Calculated properties

Q: What does rigid-ion Morse (force field) give for Mg3SiO5 (P4/nmm)?
A: The C44 is 92.78 GPa, the highest Γ-point phonon frequency of the simulation cell is 971.9 1/cm, the Poisson's ratio (Voigt–Reuss–Hill average) is 0.291, the isotropic aggregate VP is 8.788 km s⁻¹, the transverse elastic wave velocity in the polycrystal is 4.771 km s⁻¹ and the elastic-constant Debye temperature TD is 719.1 K.

Task: estimate the PBEsol result for fluorite-type PtSn2.
Answer: density of electronic states g(E) within roughly 0.2 eV on either side of the Fermi level 0.347 states/eV per atom and mean magnitude of the group velocity on the Fermi surface 8.809 10⁵ m/s

Task: estimate the PBE result for CsKAgSbCl6 (F-43m).
Answer: density ρ 3.272 g/cm³, nearest-neighbor distance averaged over all atoms 2.898 Å, lattice constant a 10.76 Å, mean nearest-neighbour (NN) distance of cesium for a coordination number of 12 3.806 Å and mean nearest-neighbour (NN) distance of potassium for a coordination number of 12 3.806 Å

Task: estimate the PBE result for a neutral As vacancy (next to 3 Ga and 1 In) in InGa2AlAs4 (P3m1) (relative to the pure elements, supercell of 32 atoms) (remark: doubtful: it includes the strain energy of another functional's geometry).
Answer: formation energy E_f 2.2 eV

Task: estimate the r²SCAN result for ordered Ta0.375Nb0.625N (Pm).
Answer: density of electronic states g(E) within roughly 0.4 eV on either side of the Fermi level 0.162 states/eV per atom

Task: estimate the PBE result for Sn4Si3Ge (Cm).
Answer: density ρ 4.641 g/cm³, nearest-neighbor distance averaged over all atoms 2.523 Å, lattice constant a 15.93 Å, lattice parameter b 4.311 Å, cell length c 7.437 Å and interaxial angle β in the conventional cell 117.7 deg

Experiment gives Mn3Ga (I4/mmm) an ordered moment of 3 μB (powder, for Mn, neutron diffraction).
Q: What does PBEsol give for D022 Mn3Ga (I4/mmm)?
A: The density of electronic states g(E) within roughly 0.4 eV on either side of the Fermi level is 0.854 states/eV per atom, the electron spin polarization in an energy window around EF is -43.65 % and the largest local magnetic moment (spin contribution) is 2.487 μB.

Measurements on GeO2 (P3121) find a band gap of 6.6 eV (hexagonal, quartz type).
Task: estimate the HSE06@PBE result for alpha-quartz GeO2 (P3121).
Answer: calculated energy band gap 5.5 eV

Q: What does optB86b-vdW give for a sheet of NaTiWO4 (P3m1) (1 layer) (remark: doubtful)?
A: The E_vac − EF is 6.8 eV.

Q: What does PBEsol give for CdHgTe2 (Pmc21)?
A: The V/N is 35 A^3/atom.

Q: What does WC give for the InGaAlP3 (11-20) surface (P3m1) (8.0 Å thin film)?
A: The conduction band minimum below the vacuum level is 4.1 eV.

Experiment gives CsPbI3 (Pnma) a volume of 44.51 Å³/atom (295 K, diffraction).
Q: What does PBEsol give for alpha-CsPbI3?
A: The V/N is 49 A^3/atom.

Task: estimate the PBEsol result for a neutral Mn vacancy in MnS (R-3m) (supercell of 28 atoms) (remark: doubtful: the moment doesn't fit the electron count, so bands are partly filled on this k-mesh).
Answer: cell spin magnetic moment 4.167 μB and largest local magnetic moment (spin contribution) 4.014 μB

Experimentally, LaPd3 (Pm-3m) has a band gap of 0 eV (a metal, no gap).
Task: estimate the rev-vdW-DF2 result for L12 LaPd3.
Answer: calculated energy band gap 0.0 eV

Task: estimate the PBE result for a free-standing 2D crystal of CaFCl (remark: doubtful).
Answer: conduction band minimum below the vacuum level 2.7 eV

Task: estimate the PBEsol result for a neutral Al vacancy (site 1 of 2) in InGa3Al2N6 (Cm) (supercell of 36 atoms).
Answer: cell spin magnetic moment 2.987 μB and largest local magnetic moment (spin contribution) 0.422 μB

Task: estimate the PET-OMAD-S (machine-learned potential) result for a neutral Mg vacancy in MgW (Cmmm) (36-atom supercell at -1.5% equibiaxial strain parallel to (001), Mg-rich growth conditions).
Answer: formation energy E_f 0.7 eV

Q: What does PBE+D3(BJ) give for an As-on-Se substitution (next to 2 Pt and 1 Sn) in SnPtS2Se2 (Pm) (1 out of 8)?
A: The lattice constant a is 5.143 Å, the lattice parameter b is 3.756 Å, the cell length c is 6.446 Å, the doped-site bond distance d_avg, averaged over the 3 nearest neighbours is 2.567 Å and the relative change in mean atomic volume is -2.752 %.

Q: What does LDA give for a neutral N vacancy (next to 2 Al and 2 Ga) in ordered Ga0.25Al0.75N (C222) (in-plane biaxial strain of -2.4%, (110) orientation (pseudocubic {100}), 32-atom simulation cell, elemental phases as reference) (remark: doubtful: it includes the strain energy of another functional's geometry)?
A: The formation energy E_f is 5.0 eV.

Q: What does PBE give for NaLaGa8 (C2/m)?
A: The formation energy is -0.3 eV/atom.

Task: estimate the SevenNet-0 (machine-learned potential) result for a sheet of 2H-SnS2 (P-3m1) (1 layer) (remark: doubtful: it includes the strain energy of another functional's geometry).
Answer: formation energy -0.4 eV/atom

Task: estimate the WC result for a free-standing 2D crystal of HfTiS2Se2 (P2/m) (N = 2 layers).
Answer: valence band maximum below the vacuum level 5.6 eV

Task: estimate the PBEsol result for In2NAs (R3m) (remark: doubtful).
Answer: mean magnitude of the group velocity on the Fermi surface 3.865 10⁵ m/s

Task: estimate the HSE06@PBE result for a sheet of SnGe3AsS2Cl (Pm) (1 layer).
Answer: calculated min. direct gap 1.101 eV